{"compound": "C₄V₃Zr₃", "space_group": "P3m1, trigonal", "method": "DFT-PBEsol", "V/N [Å3/atom]": 12.9}
{"compound": "IrCoNiSi6", "space_group": "P3m1", "system": "at 4.5 GPa", "method": "SCAN", "V/N [Å3/atom]": 13.1}
{"compound": "In2Si2O7", "space_group": "Fd-3m", "system": "at 6 GPa", "method": "PET-OMAD-S (machine-learned potential)", "V/N [Å3/atom]": 9.4, "measured": "In2Si2O7 (C2/m) at ambient pressure: volume = 11.89 Å³/atom (300 K, diffraction)"}
{"compound": "Co₂Cu₄NiPt", "space_group": "P4mm, tetragonal", "method": "SevenNet-0 (machine-learned potential)", "V/N [Å3/atom]": 11.9}